DFT (r2SCAN) gives Pd3Si4 [C2/m] (+3% biaxial strain in the (100) plane) a volume per atom of 16 Å^3/atom.
DFT (r2SCAN) gives MgVBr6 [R-3] a volume per atom of 26 Å^3/atom.
hybrid DFT (HSE06) predicts that trigonal Pt2ZnPb2 [No. 164] has a volume per atom of 22 Å^3/atom.
DFT (r2SCAN) gives tetragonal Ti4Mo [No. 87] (+1.5% uniaxial strain along [100]) a volume per atom of 17 Å^3/atom.
r2SCAN+rVV10 gives trigonal Ge2Bi2S5 [No. 164] (P-3m1 order with 14% unlike pairs) a volume per atom of 24 Å^3/atom.
DFT (r2SCAN) predicts that hexagonal FeCoCd [No. 194] has a volume per atom of 14 Å^3/atom.
rev-vdW-DF2 gives Cr2Se2ClI [Pmm2] a volume per atom of 24 Å^3/atom.
Measurements on KAuS2O8 (C2/c) find a volume of 13.87 Å³/atom (diffraction). DFT (PBEsol) predicts that KAuS2O8 [P-1] has a volume per atom of 14 Å^3/atom.
EAM (force field) predicts that tetragonal PtPd2Cu9 [No. 123] (-3% uniaxial strain along [100]) has a volume per atom of 12 Å^3/atom.
DFT (r2SCAN) predicts that orthorhombic Cu2HgSnS4 [No. 42] has a volume per atom of 21 Å^3/atom.
DFT (r2SCAN) gives rhombohedral SrMg2As2O8 [No. 148] a volume per atom of 12 Å^3/atom.
As measured, unstrained KTlO (C2/m) has a volume of 23.41 Å³/atom (diffraction). N12 gives monoclinic KTlO [No. 12] (+0.8% uniaxial strain along [100]) a volume per atom of 24 Å^3/atom.
DFT (PBEsol) gives orthorhombic Sn3Si6C [No. 44] a volume per atom of 22 Å^3/atom.
MACE-MPA-0 (machine-learned potential) predicts that rhombohedral Pb2Si5C4Ge3 [No. 160] (at 1 GPa) has a volume per atom of 16 Å^3/atom.
PET-OMat-S (machine-learned potential) predicts that tetragonal Ca2MgCu4Ga3 [No. 115] has a volume per atom of 19 Å^3/atom.
As measured, S (P21/c) at ambient pressure has a volume of 26.50 Å³/atom (diffraction). r2SCAN+D3(BJ) gives monoclinic sulfur (S) [No. 14] (at 2 GPa) a volume per atom of 22 Å^3/atom.